{"formula": "LaYO2Te", "sg": "I4mm, no. 107", "case": "-2.4% isotropic strain within the (001) plane", "xc": "DFT-HSE06", "lattice constant a [Å]": 3.916, "lattice constant c [Å]": 13.04, "density [g/cm³]": 6.435, "mean distance to the nearest neighbour [Å]": 2.495, "shortest distance from Te to its first shell of neighbours [Å]": 3.440, "longest distance from Te to its first shell of neighbours [Å]": 4.478}
{"formula": "C6F4I2", "sg": "P21/c, no. 14", "xc": "rVV10", "volume [Å³/atom]": 17.2, "experiment": "volume 17.39 Å³/atom (180 K, diffraction)"}
{"formula": "PbMgSeTe", "sg": "P2/m, no. 10", "xc": "DFT-r2SCAN", "mean distance from the Mg site to its 6 nearest neighbours [Å]": 2.911}
{"formula": "AgSnGe2Te4", "sg": "P2/m, no. 10", "case": "+1.5% strain along the [010] axis, no transverse cell relaxation", "xc": "DFT-r2SCAN", "mean distance to the nearest neighbour [Å]": 2.980, "shortest distance from Te to its first shell of neighbours [Å]": 2.944, "longest distance from Te to its first shell of neighbours [Å]": 3.094}
{"formula": "yttrium silver oxide (YAgO2)", "sg": "P63/mmc, no. 194", "xc": "DFT-HSE06", "bulk modulus [GPa]": 113}
{"formula": "Ti-Pd compound Ti3Pd4", "sg": "I4/mmm, no. 139", "xc": "HSE12s", "volume [Å³/atom]": 15.4}
{"formula": "Ge2Sn7C3", "sg": "Cm, no. 8", "xc": "PET-MAD-S 1.6 (machine-learned potential)", "bulk modulus [GPa]": 50}
{"formula": "Y-Pd-Mg compound Y3PdMg2", "sg": "P4/mmm, no. 123", "xc": "DFT-r2SCAN", "reflectance at 589 nm [%]": 50.14, "refractive index at 589 nm": 2.224, "extinction coefficient at 589 nm": 2.729, "refractive index at 193 nm": 1.102, "extinction coefficient at 193 nm": 2.043}
{"formula": "scandium gallium nitride (Sc3Ga2N5)", "sg": "I-4m2, no. 119", "case": "-3.6% isotropic strain within the (001) plane", "xc": "DFT-HSE06", "calculated smallest direct gap [eV]": 2.864}
{"formula": "cotunnite HfO2", "sg": "Pnma, no. 62", "case": "under uniaxial strain of +2% in the [010] direction", "xc": "GW (G0W0@HSE06)", "calculated band gap [eV]": 5.45, "experiment": "unstrained HfO2 (monoclinic, P21/c): band gap 5.7 eV"}
{"formula": "Au-Cu-Sn compound Au2CuSn4", "sg": "C2/m, no. 12", "case": "external pressure of 0.5 GPa", "xc": "DFT-PBEsol", "density of states within about 0.2 eV of the Fermi level [states/eV per atom]": 0.329}
{"formula": "lithium hafnium fluoride (Li2HfF6)", "sg": "P-31m, no. 162", "case": "external pressure of 6 GPa", "xc": "HISS+SOC", "calculated band gap [eV]": 11.11}
{"formula": "lutetium nickel fluoride (LuNiF5)", "sg": "C2/c, no. 15", "xc": "DFT-PBEsol", "largest spin moment on one atom [μB]": 1.715}
{"formula": "strontium neodymium ruthenium oxide (Sr2NdRuO6)", "sg": "Fm-3m, no. 225", "xc": "SevenNet-l3i5 (machine-learned potential)", "energy of formation [eV/atom]": -2.28}
{"formula": "Mg-Hf-Pt-Zn compound MgHfPtZn", "sg": "P42/mmc, no. 131", "case": "+3.6% isotropic strain within the (001) plane", "xc": "DFT-r2SCAN", "density of states within about 0.2 eV of the Fermi level [states/eV per atom]": 0.392, "mean in-plane stress, positive in tension [GPa]": 3.859}
{"formula": "C10H6Cl2AuI4N2", "sg": "P-1", "case": "-1% biaxial strain in the (001) plane", "xc": "HSE06+D3(BJ)", "calculated band gap [eV]": 0.00}
{"formula": "SbF3", "sg": "P63/mmc, no. 194", "xc": "DFT (LDA)", "volume [Å³/atom]": 11.6, "experiment": "SbF3 (Ama2): volume 16.76 Å³/atom (diffraction)"}
{"formula": "lithium zinc tin sulfide (Li2ZnSnS4)", "sg": "P-42c, no. 112", "xc": "DFT-HSE06", "calculated band gap [eV]": 3.33, "experiment": "Li2ZnSnS4 (Pc): band gap 2.87 eV (powder, diffuse reflectance)"}
{"formula": "tantalum niobium nitride (Ta2NbN3)", "sg": "P-6, no. 174", "xc": "TPSS", "volume [Å³/atom]": 11.5}
{"formula": "magnesium titanium oxide (MgTiO3)", "sg": "Cmcm, no. 63", "xc": "DFT-PBEsol", "hole mass (harmonic mean over directions) [m_e]": 0.755, "shear modulus (Hill average) [GPa]": 70.85, "Young's modulus (Hill average) [GPa]": 187.9, "Poisson's ratio (Hill average)": 0.326, "longitudinal speed of sound in a polycrystal [km/s]": 8.125, "experiment": "MgTiO3 (ilmenite structure, R-3): longitudinal speed of sound 8.38 km/s (polycrystal)"}
{"formula": "silver zinc fluoride (Ag3Zn2F7)", "sg": "I4/mmm, no. 139", "case": "external pressure of 4 GPa", "xc": "DFT-r2SCAN", "volume [Å³/atom]": 12.7}
{"formula": "O1-NiO2", "case": "+1.6% strain along the [1-100] axis, no transverse cell relaxation", "xc": "optB88-vdW", "remark": "doubtful: it relaxed to a cell whose proportions differ from the given one's by over 8%", "hole mass (harmonic mean over directions) [m_e]": 3.201, "energy relative to the unstrained cell [meV/atom]": 2.717, "uniaxial stress, positive in tension [GPa]": 5.452}
{"formula": "CdZrSi2O7", "sg": "C2", "xc": "G0W0+BSE", "binding energy of the lowest direct exciton [eV]": 0.614, "energy of the lowest bright exciton [eV]": 5.902, "reflectance at 589 nm [%]": 8.887, "refractive index at 589 nm": 1.849}
{"formula": "C18H16N2O4", "sg": "P-1", "case": "-3% biaxial strain in the (100) plane", "xc": "r²SCAN+D3(BJ)", "remark": "doubtful", "mean electron mass [m_e]": 2.03}